First-principles data

Task: estimate the HSE06+D3 result for MgS (F-43m, cubic).
Answer: lattice parameter a 5.593 Å
In experiments on MgS (F-43m), a = 5.62 Å (zincblende).

Task: estimate the DFT-PBEsol result for BaTm2ZnO5 (Pnma).
Answer: clamped-ion dielectric permittivity ε(∞) 4.58

Q: What does r2SCAN0 give for 3C-SiC (F-43m)?
A: The TO phonon frequency at Γ is 822 1/cm.
Measurements on it find a zone-centre TO phonon of 796 cm⁻¹ (cubic).

Q: What does DFT-PBE give for olivine-type LiNiO4P (remark: the highest of several in any direction)?
A: The long-wavelength LO phonon frequency ωLO is 1105 1/cm.

Task: estimate the r2SCAN+rVV10 result for Cs2F6KMn (Fm-3m, cubic).
Answer: calculated E_gap 1.2 eV

Task: estimate the BLYP result for fergusonite LaNbO4 (C2/c, monoclinic).
Answer: calculated minimum vertical gap between the valence and conduction bands 4.17 eV
Experimentally, LaNbO4 (C2/c) has a band gap of 4.35 eV (monoclinic fergusonite, powder, UV-vis diffuse reflectance).

Task: estimate the BEEF-vdW result for Br3In (C2/m, monoclinic).
Answer: E_f -0.8 eV per atom
When it is measured, the formation enthalpy is -406.3 kJ/mol (298 K).

Task: estimate the HSE06+D3 result for B6Ba (Pm-3m, cubic).
Answer: calculated minimum vertical gap between the valence and conduction bands 0.31 eV

Q: What does PET-MAD (a learned potential that was trained on r2SCAN), at its own relaxed structure and not DFT's give for AlOCl (Pmmn)?
A: The E_f is -2.6 eV per atom.
Experimentally, it has a formation enthalpy of -794.8 kJ/mol (powder, 298 K, solution calorimetry).

Task: estimate the r2SCAN0 result for layered CoLiO2.
Answer: elastic tensor component C33 266 GPa, elastic tensor component C44 73.1 GPa and elastic tensor component C66 170 GPa

Task: estimate the optB88-vdW result for AlB2-type B2Lu.
Answer: average volume per atom 11 Å³ per atom
In experiments on it, the volume is 11.26 Å³/atom (diffraction).

Q: What does PBE0 give for 2H-SZn (remark: of the electrons alone, at long wavelengths)?
A: The refr. index is 2.25 and the birefringence is 0.0204.
When SZn (phase not stated) is measured, the refractive index is 2.368 (single crystal, at 589.3 nm, 300 K). When SZn (wurtzite, P63mc) is measured, the size of the birefringence is 0.02.

Q: What does r2SCAN+rVV10 give for scheelite-type CaMoO4 (I41/a)?
A: The ε(0) is 11.
In the lab, CaMoO4 (I41/a) shows a static permittivity of 9.5 (ceramic, microwave frequency, sintered with Y2O3-Li2O aid).

Task: estimate the rVV10 result for RbClO3 (R3m) (remark: without LO-TO splitting).
Answer: ω_max(Γ) 850 1/cm

Task: estimate the revTPSS result for CsCl-type BrCs (Pm-3m, cubic).
Answer: shear modulus of a randomly oriented polycrystal 8.47 GPa, isotropic Young's modulus 20.8 GPa, ν (polycrystalline) 0.230, elastic tensor component C11 27.9 GPa, elastic tensor component C12 5.4 GPa and elastic tensor component C13 5.4 GPa
As measured, it has a shear modulus of 8.8 GPa (cubic, 293 K, polycrystal average from single-crystal data), a Young's modulus of 23 GPa (cubic, 293 K, polycrystal average from single-crystal data), a Poisson's ratio of 0.26 (cubic, 293 K, polycrystal average from single-crystal data), a C11 of 30.63 GPa (CsCl type, single crystal, 298 K, adiabatic) and a C12 of 8.4 GPa (single crystal, 293 K, ultrasonic).

Task: estimate the PBE0 result for Br2LaS2Sb (P2_1/c, monoclinic).
Answer: average volume per atom 31 Å³ per atom
When it is measured, the volume is 28.48 Å³/atom (diffraction).